tetragonal PtPdSi (#119); PET-OMAD-S (machine-learned potential) (remark: doubtful); compression modulus 197 GPa
monoclinic Na2Cu2TeO6 (#12); r2SCAN meta-GGA; calculated widest gap in the density of states around EF 1.620 eV; calculated occupied-unoccupied gap 1.620 eV
BaSrGe2O6 (P4/mmm), neutral Sr-on-Ba antisite, 40-atom cell, from the pure elements; PET-MAD-S 1.6 (machine-learned potential); defect formation enthalpy ΔHf -0.5 eV
trigonal SnSSe (#156), arsenic-for-sulfur substitution (AsS) (site 3 of 3), substituted fraction x = 1/12; DFT-LDA (remark: doubtful: it includes the strain energy of another functional's geometry); substitution energy 1.8 eV
orthorhombic ZrTiNbN3 (#44); r2SCAN meta-GGA; ΔEf -1.7 eV per atom
tetragonal AlTaO4 (#109), (110) surface, 9.2-Å-thick slab; r2SCAN meta-GGA; electron affinity χ 4.7 eV
cubic MoGe (#198), (001) surface, 4.9-Å-thick slab; DFT (PBE); workfunction 4.4 eV
rhombohedral InGa3Al2P6 (#146), neutral aluminum-site vacancy (VAl) (site 1 of 2), 24-atom simulation cell, with respect to the elemental phases; DFT (PBEsol); defect formation enthalpy ΔHf 4.7 eV
Ba2AlSb, (010) film, about 10 Å thick (on the ordered crystal's own axes); DFT (PBE); workfunction 2.8 eV
tetragonal BaCoNiAs2 (#119), (100) surface, 8.1-Å-thick slab; DFT (PBEsol); net spin moment 0.0 Bohr magnetons per atom
monoclinic HfGeSiN4 (#11); GLLB-SC; effective mass of electrons 0.43 m0
monoclinic Ru2Pt (#12), (110) surface, 7.8-Å-thick slab; DFT (PBEsol); mean nearest-neighbour distance 2.540 Å; film thickness (nucleus to nucleus) 6.697 Å; minimum nearest-neighbour distance 2.443 Å
triclinic Al13Os4 (#2), cadmium-for-aluminum substitution (CdAl) (site 7 of 7), substituted fraction x = 1/26; DFT (PBE); lattice parameter a 4.266 Å; b-axis length 7.927 Å; lattice constant c 9.083 Å; average distance from the impurity site to the 12 nearest atoms 2.816 Å; relative change in volume per atom 1.289 %
orthorhombic SrPb (#63); PW91; DOS near EF (about ±0.2 eV) 0.438 states/eV per atom; mean magnitude of the group velocity on the Fermi surface 4.937 10⁵ m/s
wurtzite AlN, (11-20) surface, 9.4-Å-thick slab; DFT (PBEsol) (remark: doubtful: it includes the strain energy of another functional's geometry); surface energy σ 2.4 J/m²
TaGeSi (Cm); LAK; DOS near EF (about ±0.4 eV) 0.255 states/eV per atom
HT-LiCoO2, neutral fluorine interstitial defect (F_i), supercell of 28 atoms; DFT (PBEsol); total magnetic moment per cell 1 μ_B; maximum site-projected spin moment 0.267 μ_B
trigonal CaAl2Si2 (#164); PET-MAD-S 1.6 (machine-learned potential); average volume per atom 21 Å³/atom [measured: volume 21.11 Å³/atom (diffraction)]
scheelite-type AgReO4, (001) surface, 8.5-Å-thick slab; HSE06@PBE; calculated bandgap 3.7 eV
ZrSi2 (Fddd), (001) surface, 11.2 Å film; RPBE; DOS near EF (about ±0.2 eV) 0.464 states/eV per atom
rhombohedral Cd7S5Se2 (#160), neutral native cadmium interstitial (Cd_i), 42-atom simulation cell, with respect to the elemental phases; PET-OMat-S (machine-learned potential); defect formation enthalpy ΔHf 2.0 eV
rhombohedral ordered Ba0.5Sr0.5O (#166), (11-20) surface, 9.6-Å-thick slab; HSE06@PBE; ionization potential (IP) 4.0 eV
monoclinic MgCdZnO3 (#8); SevenNet-0 (machine-learned potential); ΔEf -1.7 eV per atom
Hf3Ti3N4O6 (Cm), neutral Hf vacancy (site 1 of 3), 48-atom cell; DFT (PBEsol) (remark: doubtful: the moment doesn't fit the electron count, so bands are partly filled on this k-mesh); total magnetic moment per cell 1.69 μ_B; maximum site-projected spin moment 0.534 μ_B
SnGe2Si3N8 (Pm), neutral Ge vacancy (site 1 of 2), 28-atom cell; DFT (PBE); total magnetic moment per cell 4 μ_B; maximum site-projected spin moment 0.673 μ_B
alpha-SnO (#129), atomically thin sheet, thickness 1 layer; rev-vdW-DF2; electron affinity χ 2.6 eV [measured: SnO (P4/nmm): electron affinity 3.8 eV (printed film about 4 nm thick, UPS)]
tetragonal Fe2ZrSi2 (#139), (100) surface, 5.7-Å-thick slab; DFT (PBEsol) (remark: doubtful); surface energy σ 2.9 J/m²
monoclinic Al6P2SbAs3 (#8); r2SCAN meta-GGA; average distance between As and its 4 nearest neighbours 2.465 Å; average distance between Sb and its 4 nearest neighbours 2.601 Å
HfNi4As2, thin (001)-oriented layer, around 8 Å in thickness, indices relative to the ordered structure's axes, outermost Ni exchanged for Co; revPBE; workfunction 4.3 eV
cubic ordered Mg0.75Zn0.25O (#221); DFT (PBEsol); excess enthalpy over a mechanical mixture of Fm-3m ZnO and Fm-3m MgO -6.710 meV/atom
rhombohedral BiFeO3; DFT-LDA (remark: not the ground state); net spin moment 0.8 Bohr magnetons per atom [measured: BiFeO3 (perovskite): saturation moment per atom 0.01 μB (in a saturating field, 5 K, weak ferromagnetism of canted antiferromagnet, epitaxial film, SQUID magnetometry)]
trigonal Al3NPAs (#156), (11-20) surface, 3.7-Å-thick slab; DFT (PBEsol); electron affinity χ 3.9 eV